Q: What does r2SCAN give for an Au atom occupying a Ni lattice site (12-fold site) in monoclinic LaNi6Cu6 (C2/m) (1/12 substitution)?
A: The a is 9.637 Å, the b lattice parameter is 8.454 Å, the c-axis lattice parameter is 4.759 Å, the average nearest-neighbor distance at the 12-coordinate dopant site is 2.714 Å and the relative change in mean atomic volume is 2.622 %.

Task: estimate the r2SCAN result for trigonal MgZnAl (P31m).
Answer: a 6.781 Å and c-axis lattice parameter 3.949 Å

Task: estimate the r2SCAN result for In substituting for Al in 2H-CuAlO2 (P63/mmc) (1 in 18).
Answer: a 2.873 Å, c-axis lattice parameter 11.31 Å, average nearest-neighbor distance at the 6-coordinate dopant site 2.102 Å and relative change in mean atomic volume 2.077 %

Task: estimate the r2SCAN result for a B atom occupying a C lattice site (site 2 of 4) in rhombohedral Ta2Nb4MoC7 (R-3m) (with 14.3% boron).
Answer: a 3.164 Å, c-axis lattice parameter 54.31 Å, average nearest-neighbor distance at the 6-coordinate dopant site 2.268 Å and relative change in mean atomic volume 1.204 %

Task: estimate the r2SCAN result for rhombohedral MgCd2Zn2Se5 (R3m).
Answer: a 4.169 Å and c-axis lattice parameter 51.47 Å

Q: What does r2SCAN give for B11 TiAu?
A: The a is 3.323 Å and the c-axis lattice parameter is 6.096 Å.
Experiment gives TiAu (P4/nmm) a = 3.33 Å (TiCu type (B11), room-temperature phase).

Task: estimate the r2SCAN result for C substituting for N (site 3 of 3) in Hf3ZrN3 (R3m) (1 in 12).
Answer: a 3.212 Å, c-axis lattice parameter 31.67 Å, average nearest-neighbor distance at the 6-coordinate dopant site 2.291 Å and relative change in mean atomic volume 0.552 %

Task: estimate the HSE06 result for monoclinic FeSeS (P2_1/c).
Answer: a 5.778 Å, b lattice parameter 5.600 Å and c-axis lattice parameter 5.774 Å

Q: What does r2SCAN give for tetragonal La2Ni3ZnSi4 (P-4m2)?
A: The a is 4.106 Å and the c-axis lattice parameter is 9.810 Å.

Task: estimate the HSE06 result for orthorhombic Cs5Nb2S4Br9 (Immm).
Answer: a 7.708 Å, b lattice parameter 11.12 Å and c-axis lattice parameter 16.96 Å

Task: estimate the r2SCAN result for Mg2Pb4S5Se (Pmm2).
Answer: a 3.993 Å, b lattice parameter 5.892 Å and c-axis lattice parameter 12.40 Å

Task: estimate the r2SCAN result for a Sn atom occupying an In lattice site (next to 1 As and 3 Sb) in rhombohedral In3AlAs2Sb2 (R3m) (1/12 substitution).
Answer: a 4.416 Å, c-axis lattice parameter 43.45 Å, average nearest-neighbor distance at the 4-coordinate dopant site 2.770 Å and relative change in mean atomic volume 0.843 %

Task: estimate the r²SCAN+rVV10 result for orthorhombic copper metagermanate (remark: not the ground state).
Answer: a 8.185 Å, b lattice parameter 2.939 Å and c-axis lattice parameter 4.843 Å
In the lab, CuGeO3 (Pmma) shows a = 8.47 Å (295 K, b of the source's Pbmm setting, on the paper's own axes).

Task: estimate the r2SCAN result for Sn substituting for Al in ZrCu4Al (F-43m) (1 in 4).
Answer: a 6.954 Å, average nearest-neighbor distance at the 16-coordinate dopant site 2.958 Å and relative change in mean atomic volume 1.745 %

Q: What does r2SCAN give for As substituting for Bi in Sr3Bi2 (R-3) (1 in 12)?
A: The a is 9.882 Å, the c-axis lattice parameter is 21.23 Å, the average nearest-neighbor distance at the 8-coordinate dopant site is 3.397 Å and the relative change in mean atomic volume is -1.620 %.

Task: estimate the r2SCAN result for an In atom occupying a Cd lattice site in rhombohedral Cd3Zn4Se7 (R3) (1/6 substitution).
Answer: a 11.01 Å, c-axis lattice parameter 10.21 Å, average nearest-neighbor distance at the 4-coordinate dopant site 2.718 Å and relative change in mean atomic volume 1.448 %

Q: What does HSE06 give for monoclinic Sr2ZnNAs (P2_1/m)?
A: The a is 6.928 Å, the b lattice parameter is 4.027 Å, the c-axis lattice parameter is 8.590 Å, the calculated density is 4.803 g/cm3, the mean nearest-neighbour (NN) spacing is 2.287 Å and the lattice parameter β (conventional cell) is 108.0 deg.

Q: What does r2SCAN give for a Te atom occupying an As lattice site in monoclinic Mg2Si2P3As (C2) (1/8 substitution)?
A: The a is 11.75 Å, the b lattice parameter is 5.764 Å, the c-axis lattice parameter is 5.817 Å, the average nearest-neighbor distance at the 4-coordinate dopant site is 2.713 Å and the relative change in mean atomic volume is 0.559 %.

Q: What does r2SCAN give for orthorhombic Sr4Fe4O11 (Cmmm) (remark: not the ground state)?
A: The a is 7.662 Å, the b lattice parameter is 10.96 Å and the c-axis lattice parameter is 5.460 Å.
In experiments on it, a = 7.702, b = 10.974, c = 5.473 Å (diffraction, on the paper's own axes).

Task: estimate the r2SCAN result for CaB2SnO6 (R-3).
Answer: a 4.868 Å and c-axis lattice parameter 16.11 Å
Experiment gives it a = 4.857, c = 16.066 Å (nordenskioldine, dolomite type).

Task: estimate the r2SCAN result for a Si atom occupying a Bi lattice site in monoclinic Sr2In2Bi2As (C2/m) (1/8 substitution).
Answer: a 12.92 Å, b lattice parameter 4.304 Å, c-axis lattice parameter 8.482 Å, average nearest-neighbor distance at the 7-coordinate dopant site 3.159 Å and relative change in mean atomic volume -1.840 %

Q: What does r2SCAN give for Ca2Zn2In (P4/mbm)?
A: The a is 7.645 Å and the c-axis lattice parameter is 4.159 Å.

Task: estimate the PBEsol result for hexagonal URhGa (P-62m).
Answer: a 6.731 Å and c-axis lattice parameter 4.073 Å
As measured, it has a = 7.006 Å (295 K).

Q: What does r2SCAN give for a Fe atom occupying a Zn lattice site (site 1 of 2) in monoclinic Cd2Zn3Se5 (Cm) (1/9 substitution)?
A: The a is 7.162 Å, the b lattice parameter is 20.80 Å, the c-axis lattice parameter is 4.117 Å, the average nearest-neighbor distance at the 4-coordinate dopant site is 2.477 Å and the relative change in mean atomic volume is 0.072 %.